Calculated properties

Q: What does DFT (PBE) give for SmPdPb in P-62m (remark: 4f moments left out)?
A: The magnetization M is 0.00 μB per atom.

Task: estimate the r2SCAN+rVV10 result for Mn3Rh4Sb in R-3m.
Answer: formation enthalpy -0.54 eV per atom

Q: What does r2SCAN meta-GGA give for CaMnSi in P4/nmm?
A: The largest atom-resolved magnetic moment is 3.75 μB, the μ0M is 0.00 T and the energy of the lowest non-ferromagnetic order relative to the ferromagnetic state is -297.7 meV per magnetic atom.
As measured, CaMnSi (P4/nmm) has an ordered moment of 3.27 μB (powder, for Mn, neutron diffraction).

Q: What does r2SCAN+rVV10 give for CsNdS2 in P6_3/mmc?
A: The ρ_calc is 4.60 g/cc and the formation energy ΔEcp relative to the most competing phases is -145 meV/atom.